DFT results

| Compound | Space group | Case | Functional | Volume per atom [A^3/atom] | lab value |
|---|---|---|---|---|---|
| W5Si3 | I4/mcm | - | DFT-PBEsol | 14 | - |
| Pt2Si | I4/mmm | under uniaxial strain of +2% in the [110] direction | PET-OMat-S (machine-learned potential) | 16 | unstrained Pt2Si (I4/mmm): volume = 15.49 Å³/atom (diffraction) |
| NbTaY2Si2 | P-4m2 | - | rev-vdW-DF2 | 20 | - |
| Li4NpO5 | I4/m | - | SevenNet-0 (machine-learned potential) | 10 | - |